DFT results

crystal	space group	lab value	theory	result
tetragonal ZrNi2P2	No. 139	-	DFT-PBEsol	charge-current spin polarization P_j (majority spin positive) 0.0 %
trigonal CaAg2S2	No. 164	-	DFT-r2SCAN	total magnetic moment per atom 0.00 μ_B/atom
tetragonal Rb2Li2TiTe4	No. 132	-	r²SCAN+rVV10	calculated density 4.06 g/cm^3; energy above the convex hull of competing phases -20 meV atom⁻¹; crystal binding energy relative to isolated atoms 3.35 eV per atom
cubic dimagnesium iron hexahydride	No. 225	volume 7.38 Å³/atom (diffraction)	DFT-r2SCAN	cell volume per atom 7.1 Å3/atom